Computed values

[PBEsol] In5NAs4 (I-4), neutral H interstitial, 30-atom cell: computed gap between filled and empty levels = 0.000 eV
[PBEsol] BaAu₃Ge (P4/nmm), In substitutional on Au (site 1 of 3), 8.33% In doping: lattice constant a = 6.456 Å, lattice constant c = 5.517 Å, mean distance from the doped site to its nearest neighbour = 2.773 Å, change in volume per atom = 1.839 %
[PBEsol] Ta2VFe (Fm-3m): density of states within about 0.2 eV of the Fermi level = 0.845 states/eV per atom, mean Fermi velocity = 3.072 10⁵ m/s, shear modulus (Hill average) = 79.38 GPa, Young's modulus (Hill average) = 213.6 GPa, elastic constant C11 = 388.5 GPa, elastic constant C12 = 150.9 GPa
[HSE06] RaI4 (P-1), S substituting for I (site 2 of 4), 1 in 24: computed widest gap near the Fermi level = 1.317 eV, computed gap between filled and empty levels = 1.024 eV, net spin moment of the cell = 1 μB, largest spin moment on one atom = 0.279 μB
[SG4] (110)-oriented YbAu₂ surface (I4/mmm), 12.9-Å-thick slab (remark: doubtful): density of states within about 0.2 eV of the Fermi level = 0.283 states/eV per atom
[PBEsol] GdAu₂In (Fm-3m), neutral missing Au atom, supercell size: 32 atoms: density of states within about 0.4 eV of the Fermi level = 0.612 states/eV per atom, spin polarisation near the Fermi level = -33.50 %, net spin moment of the cell = 56.53 μB, largest spin moment on one atom = 6.986 μB
[HISS] Rh (rhodium), substitutional Mo dopant, 1 out of 27: density of states within about 0.4 eV of the Fermi level = 0.758 states/eV per atom
[LDA] Au2Ga5, (001) film, about 10 Å thick (on the ordered crystal's own axes), with Cu for the outermost Au (remark: doubtful): density of states within about 0.2 eV of the Fermi level = 0.288 states/eV per atom
[HSE06] beta-MoB2 (R-3m), Mn substituting for Mo, 1 in 8: density of states within about 0.4 eV of the Fermi level = 0.229 states/eV per atom
[HSE06] (110)-oriented Pb₃SnSe₄ surface (P4/mmm), 15.1-Å-thick slab: computed smallest direct gap = 0.723 eV
[MACE-MPA-0 (machine-learned potential)] CdHg₂ZnTe₄ (P-42m), Mg substitutional on Zn, 1 out of 4: substitution energy = -0.8 eV
[PET-OMAD-S+D3(BJ) (machine-learned potential)] Zr₂SSe₃ (Pmn2₁): bulk modulus = 42 GPa
[rVV10] In₄Te₂SeS (R3m), I substitutional on Te (site 2 of 2), 1 out of 8 (remark: doubtful): substitution energy = 0.0 eV
[PBEsol+DMFT] RuIr3 (I4/mmm), Pt substituting for Ir (site 2 of 2), 1 in 24: largest lasting moment of a d shell in the paramagnet = 0.118 μB, largest instantaneous moment of a d shell = 1.565 μB
[HSE12s] La2W2O9 (P-1), Ta substituting for W (5-fold site), 1 in 4 (remark: doubtful): computed widest gap near the Fermi level = 2.768 eV
[PBEsol] tetragonal Heusler Rh₂CoSb: density of states within about 0.4 eV of the Fermi level = 0.801 states/eV per atom, spin polarisation near the Fermi level = -38.84 %, largest spin moment on one atom = 1.601 μB [observed: ordered moment = 1.95 μB (single crystal, for Co, 25 K, XMCD sum rules)]
[PET-OMat-S (machine-learned potential)] In2PSb (Cm), (010) surface, 4.4 Å film: surface energy = 0.3 J/m2
[MACE-MPA-0 (machine-learned potential)] Ti₃Ni₃Ge₂Si (P-62m), neutral antisite Si on the Ni sublattice, 27-atom host supercell, chemical potentials taken from the elemental phases: formation energy = 0.8 eV
[EAM (force field)] Co3NiCu2 (P-6m2) (remark: without LO-TO splitting): highest zone-center phonon = 304 cm-1
[HSE06+D3] gamma-H₄NBr, two-dimensional (2D) nanosheet, 2L: computed band gap = 5.7 eV
[r2SCAN] IrAl6Si2 (P-62m), (10-10) surface, 11.5 Å film: density of states within about 0.2 eV of the Fermi level = 0.228 states/eV per atom
[r2SCAN] La3Pt4Ge4 (Immm), neutral La vacancy (12-fold site), 33-atom cell: density of states within about 0.4 eV of the Fermi level = 0.619 states/eV per atom
[HSEsol] (010)-oriented Cs₂In₂As₂O surface (C2/m), 4.3-Å-thick slab: electron affinity = 1.6 eV
[HSEsol+SOC] (110)-oriented Pb₅S₃Se₂ surface (C2/m), 8.0-Å-thick slab: computed smallest direct gap = 1.128 eV
[LDA] Hf₂Pt₂S₃Se₅, neutral missing Se atom (site 3 of 3) in a sheet, supercell size: 36 atoms (remark: doubtful): ionization potential = 5.7 eV
[GAM] A15 Ta₃Au, Re substitutional on Au, 1 out of 8: density of states within about 0.4 eV of the Fermi level = 1.015 states/eV per atom
[HSE06] L12 FePd₃, Bi substitutional on Fe, 1 out of 8: density of states within about 0.4 eV of the Fermi level = 0.382 states/eV per atom, spin polarisation near the Fermi level = -31.72 %, net spin moment of the cell = 31.74 μB, largest spin moment on one atom = 3.873 μB
[HSEsol] HPbOI, P substitutional on O in a sheet, 16.7% P doping (remark: doubtful): computed widest gap near the Fermi level = 1.636 eV, net spin moment of the cell = 0.500 μB, largest spin moment on one atom = 0.055 μB
[HSE06] (100)-oriented Fe₅Ga surface (Cmmm), 3.9-Å-thick slab: computed band gap = 0.0 eV
[DSH] B1 aluminum nitride, B substitutional on Al, 1 out of 16: computed widest gap near the Fermi level = 5.110 eV, computed gap between filled and empty levels = 5.110 eV [observed: undoped AlN (phase not stated): band gap = 6.2 eV (extrapolated to 0 K, Varshni fit)]
[LDA] CuGePSe (R3m), (11-20) surface, 13.4 Å film (remark: doubtful: it includes the strain energy of another functional's geometry): surface energy = 0.7 J/m2
[PBEsol] RhCo, (110) slab, ~9 Å thick ({100} of the parent cubic lattice), outermost Co replaced by Nb: mean distance to the nearest neighbour = 2.555 Å, height between the outermost atoms = 7.651 Å, distance from a replaced site to the nearest atom of the rest of the film = 2.555 Å